compound & space group & case & theory & result & measured \\
\hline
HfSnGe2O8 & Cm & - & HSE06 & calculated band gap 4.33 eV & - \\
H2InCl5 & P1 & - & HSE06+D3(BJ) & electron effective mass 0.74 electron masses & - \\
ScAgCd$_2$ & Fm$\bar{3}$m & - & LDA & density of states within about 0.2 eV of the Fermi level 0.417 states/eV per atom; mean Fermi velocity 5.769 10⁵ m/s; shear modulus (Hill average) 31.37 GPa; Young's modulus (Hill average) 85.08 GPa; elastic constant C11 109.7 GPa; elastic constant C12 93.02 GPa & - \\
beta-V$_2$O$_5$ & - & +1.2% uniaxial strain along [100] & rVV10 & volume 11.7 Å³ per atom & unstrained V2O5 (Pmmn): volume = 12.91 Å³/atom (diffraction) \\